| crystal | symmetry | functional | average volume per atom [A^3/atom] | measured |
|---|---|---|---|---|
| Cu(BF4)F2 | P21/c | r2SCAN+rVV10 | 11.1 | - |
| BaV2WO6 | Amm2 | r²SCAN | 13.1 | - |
| MgO | P63/mmc | r²SCAN | 9.3 | MgO (Fm-3m): volume = 9.35 Å³/atom (300 K, diffraction) |
| HgInGaSnP4 | I-4 | HSEsol | 23.4 | - |
| Ti36SnSi17N18 | P-6m2 | r²SCAN | 12.3 | - |
| Ti8Ta17W7 | Fm-3m | r²SCAN | 17.3 | - |
| HfSb6SiTe12 | P3m1 | r2SCAN+rVV10 | 32.8 | - |
| Na3LiGa3Ge3O12(OH) | R3c | r²SCAN | 15.1 | - |
| Ba3Sn2As4 | P21/c | r2SCAN+rVV10 | 32.8 | volume = 32.65 Å³/atom (diffraction) |
| CoTeS | Pca21 | r²SCAN | 17.8 | - |
| Sc5HfN4 | C2/m | r²SCAN | 14.0 | - |
| Sc5Hg2B8 | Immm | r²SCAN | 12.1 | - |